DFT results

formula & symmetry & method & volume per atom [Å3/atom] & experimental value \\
\hline
ordered AgIn$_{0.5}$Ga$_{0.5}$SeTe & C2, No. 5 & r2SCAN & 29.3 & - \\
Ni$_{2}$PdSn$_{4}$ & P$\bar{1}$, No. 2 & r2SCAN & 18.7 & - \\
AlBaGa$_{4}$Zn$_{2}$ & Immm, No. 71 & r2SCAN & 20.0 & - \\
CuHfP$_{2}$ & P4/nmm, No. 129 & WC & 14.6 & - \\
ordered Cs$_{0.75}$Rb$_{0.25}$Se$_{3}$ & P1, No. 1 & HSE06 & 37.3 & - \\
Ag$_{5}$AuSn$_{2}$ & Amm2, No. 38 & r2SCAN & 19.3 & - \\
Ag$_{2}$Ba$_{2}$Ca$_{3}$ & C2/m, No. 12 & r2SCAN & 38.8 & - \\
HfIrCuAl & F-43m & r2SCAN & 15.3 & - \\
AgAlZr & P$\bar{6}$m2, No. 187 & r2SCAN & 18.6 & - \\
Na$_{5}$O$_{4}$Ru & C2/m, No. 12 & PBEsol & 14.3 & - \\
cesium lead bromide & Cmcm, No. 63 & PET-OMAD-S (machine-learned potential) & 37.1 & CsPbBr3 (Pnma): volume = 39.83 Å³/atom (diffraction) \\
Al$_{5}$As$_{6}$In & C2, No. 5 & r2SCAN & 23.7 & - \\
Al$_{2}$Ba$_{3}$Bi$_{4}$ & C2/m, No. 12 & SevenNet-l3i5 (machine-learned potential) & 37.8 & - \\
Rb4IBr3F4 & Amm2 & PBEsol & 27.1 & - \\
ordered ZnS$_{0.6}$Se$_{0.4}$ & Imm2, No. 44 & MACE-MPA-0 (machine-learned potential) & 21.6 & - \\
SSe$_{3}$Te$_{2}$Zr$_{3}$ & Cm, No. 8 & r2SCAN+D3(BJ) & 27.1 & - \\
BiO$_{3}$Sc & Pnma, No. 62 & HSE06 & 13.0 & BiO3Sc (C2): volume = 13.73 Å³/atom (diffraction) \\
AsRhTi & F$\bar{4}$3m, No. 216 & r2SCAN & 16.8 & AsRhTi (Pnma): volume = 14.88 Å³/atom (diffraction) \\
ordered Zn$_{0.75}$Hg$_{0.25}$S$_{0.75}$Se$_{0.25}$ & Amm2, No. 38 & Stillinger-Weber (force field) & 21.9 & - \\
TiIr3 & P63/mmc & r2SCAN+SOC & 14.3 & TiIr3 (Pm-3m): volume = 14.36 Å³/atom (diffraction) \\
Ga5AlPNAs4 & Cm & PBEsol & 20.1 & - \\
Co$_{5}$Ge$_{2}$RuSi & Amm2, No. 38 & PBEsol & 11.5 & - \\
ThZn$_{4}$ & I4/mmm, No. 139 & r2SCAN+SOC & 18.5 & volume = 18.87 Å³/atom (diffraction) \\
ordered In$_{0.2}$Ga$_{0.8}$As$_{0.2}$Sb$_{0.8}$ & R3m, No. 160 & r2SCAN & 28.9 & - \\